Na5LuW4O16 (I41/a): calculated and measured properties

Volume
- calculated, r2SCAN: 13.94 Å³/atom
- measured: 14.06 Å³/atom (diffraction)
- measured: 14.07 Å³/atom (300 K, diffraction)

Highest zone-center phonon (calculated without LO-TO splitting)
- calculated, r2SCAN: 955 cm⁻¹
- measured: 935 cm⁻¹ (powder, ATR-FTIR)